Calculations on tetragonal Bi4AgNd2Li (space group No. 115) with rSCAN yield a magnetic moment per atom of 0.8 μB per atom. Calculations on xenotime YPO4 (space group No. 141) (+2.25% shear strain between [100] and [001]) with HSE06@PBE yield a calculated energy band gap of 8.0 eV. As measured, unstrained YPO4 (I41/amd) has an optical gap of 8.55 eV (powder, 7 K, exciton peak in VUV luminescence excitation spectrum).